fluorite CeO<sub>2</sub> / r²SCAN0 / elastic constant C33: 420 GPa / elastic constant C44: 60.0 GPa / elastic constant C66: 60.0 GPa [experiment: C44 = 60 GPa (Brillouin scattering)]
hexagonal WC (P-6m2, No. 187) / LAK / elastic constant C33: 1003 GPa / elastic constant C44: 311 GPa / elastic constant C66: 256 GPa [experiment: C33 = 972 GPa (single crystal), C44 = 328 GPa (single crystal)]
BaMgF<sub>4</sub> (Cmc2<sub>1</sub>, No. 36) / HSE06+D3 / elastic constant C33: 103 GPa / elastic constant C44: 24.2 GPa / elastic constant C66: 33.5 GPa
Mg<sub>10</sub>Si<sub>3</sub>O<sub>14</sub>(OH)<sub>4</sub> (Pnn2, No. 34) / optB88-vdW / elastic constant C33: 272 GPa / elastic constant C44: 86.6 GPa / elastic constant C66: 85.8 GPa
211 MAX phase Cr<sub>2</sub>AlC / rVV10 / elastic constant C33: 349 GPa / elastic constant C44: 132 GPa / elastic constant C66: 134 GPa
gray As (R-3m, No. 166) / r²SCANh (remark: it relaxed far from the starting structure) / elastic constant C33: 7.3 GPa / elastic constant C44: 1.8 GPa / elastic constant C66: 49.4 GPa [experiment: C33 = 59.1 GPa (α-As), C44 = 22.6 GPa (α-As), C66 = 50 GPa (single crystal, ultrasonic pulse echo)]
ZrSiS (P4/nmm, No. 129) / PBE0 / elastic constant C33: 246 GPa / elastic constant C44: 95.4 GPa / elastic constant C66: 128 GPa
rhodochrosite (MnCO₃) / optB88-vdW / elastic constant C33: 122 GPa / elastic constant C44: 40.8 GPa / elastic constant C66: 59.8 GPa [experiment: C33 = 133 GPa (Brillouin scattering), C44 = 44.5 GPa (Brillouin scattering), C66 = 66 GPa (Brillouin scattering)]
CsMnBr3 (P63/mmc) / r²SCAN+U+rVV10 / elastic constant C33: 46.0 GPa / elastic constant C44: 4.1 GPa / elastic constant C66: 11.5 GPa [experiment: C33 = 39.3 GPa (single crystal, 298 K, ultrasonic phase comparison), C44 = 2.9 GPa (single crystal, 298 K, ultrasonic phase comparison)]
wolframite InNbO<sub>4</sub> / B3LYP / elastic constant C33: 294 GPa / elastic constant C44: 72.2 GPa / elastic constant C66: 48.8 GPa
211 MAX phase Nb<sub>2</sub>AlC / r²SCAN+rVV10 / elastic constant C33: 316 GPa / elastic constant C44: 149 GPa / elastic constant C66: 112 GPa
spinel Co<sub>3</sub>O<sub>4</sub> / LAK / elastic constant C33: 302 GPa / elastic constant C44: 120 GPa / elastic constant C66: 120 GPa